- TiP2 (No. 62): RPBE//rev-vdW-DF2 (remark: not checked against measurements) formation energy (from solid Ti and black phosphorus) -0.81 eV per atom
- TiSi2 (No. 70): DFT-r2SCAN formation energy -0.53 eV per atom [expt.: formation enthalpy = -170 kJ/mol (give or take 0.029, by high-temperature calorimetry)]
- Zr2Zn (No. 139): optB88-vdW//rev-vdW-DF2 (remark: not checked against measurements; has imaginary modes) formation energy -0.19 eV per atom
- AuAl2 (No. 225): RPBE on rescaled r²SCAN geometries formation energy -0.42 eV per atom [expt.: formation enthalpy = -30.2 kcal/mol (298 K)]
- V2H (No. 12): optB88-vdW//rev-vdW-DF2 (remark: not checked against measurements) formation energy -0.14 eV per atom
- MoC (P-6m2): optB86b-vdW on r²SCAN geometries formation energy (against diamond) -0.22 eV per atom
- MoN (No. 62): PBEsol on rescaled r²SCAN geometries formation energy -0.61 eV per atom [expt.: MoN (phase not stated): formation enthalpy = -70 kJ/mol]
- Sc5Si3 (No. 193): rev-vdW-DF2 formation energy -0.79 eV per atom [expt.: formation enthalpy = -719.1 kJ/mol (solute-solvent drop calorimetry at 1473 K)]
- η2-CuAl: r²SCAN+rVV10//rev-vdW-DF2 formation energy -0.24 eV per atom [expt.: formation enthalpy = -9.8 kcal/mol (298 K)]
- TaCl4 (No. 12): RPBE//rev-vdW-DF2 (remark: not checked against measurements) formation energy -1.23 eV per atom [expt.: formation enthalpy = -705 kJ/mol (monoclinic, 298 K)]
- B2 NiAl: r²SCAN+rVV10//rev-vdW-DF2 formation energy -0.67 eV per atom [expt.: formation enthalpy = -117 kJ/mol]
- triclinic WO3: rev-vdW-DF2 (remark: not checked against measurements; has imaginary modes) formation energy -2.27 eV per atom [expt.: formation enthalpy = -843 kJ/mol (triclinic)]
- PdP3 (No. 204): optB88-vdW//rev-vdW-DF2 (remark: not checked against measurements; counts from a falsely ferromagnetic state of an element) formation energy (from solid Pd and black phosphorus) -0.25 eV per atom
- V4Al23 (P63/mmc): rev-vdW-DF2 formation energy -0.17 eV per atom
- rock-salt VN: r²SCAN+rVV10//rev-vdW-DF2 (remark: not checked against measurements; has imaginary modes) formation energy -1.23 eV per atom [expt.: formation enthalpy = -217 kJ/mol (cubic)]
- ZrF4 (No. 14): rev-vdW-DF2 (remark: not checked against measurements) formation energy -3.84 eV per atom [expt.: ZrF4 (monoclinic, C2/c): formation enthalpy = -1911.3 kJ/mol (298 K)]